Calculated properties

At the HSE06@PBE level, SiGeN2O (Cc) shows a calculated band gap Eg of 5.20 eV. According to GGA-PBE, Li2CO3 (P21/m) (remark: doubtful: it includes the strain energy of another functional's geometry) has a formation energy per atom of -1.87 eV atom⁻¹. In the lab, Li2CO3 (C2/c) shows a formation enthalpy of -1215.9 kJ/mol, or -2.1003 eV/atom (298 K). At the PET-OMAD-S (machine-learned potential) level, the rubidium palladium carbide Rb2PdC2 (P-3m1) shows a volume per atom of 25.8 Å^3/atom. Experiment gives it a volume of 26.30 Å³/atom (diffraction). At the MACE-MPA-0 (machine-learned potential) level, a Li dopant on a Na site in sodium tantalum oxide Na2Ta4O11 (R-3c) (substituted fraction x = 1/4) shows a substitution energy of 0.01 eV. At the revTPSS level, a (001) slab of tin sulfide SnS2 (Fd-3m) (film thickness 5.2 Å) shows an ionization energy of 5.98 eV. Measurements on SnS2 (2H polytype, hexagonal layered, P-3m1) find an ionisation energy of 6.44 eV (single crystal, (001) face, 300 K, XPS valence band and secondary electron cut-off). At the PBE+D3(BJ) level, ordered Sb2Se1.5Te1.5 (P1) shows an a-axis lattice constant of 4.148 Å, a length of lattice vector b of 7.184 Å and a lattice constant c of 9.965 Å. According to PBE+D3(BJ), GeP (C2/m) has a volume per atom of 19.7 Å^3/atom. In experiments on it, the volume is 20.75 Å³/atom (90 K, diffraction). According to GGA-PBEsol, Ge5Si2C (P3m1) has a mean density of states in a window of roughly ±0.4 eV centred on EF of 0.105 states/eV per atom.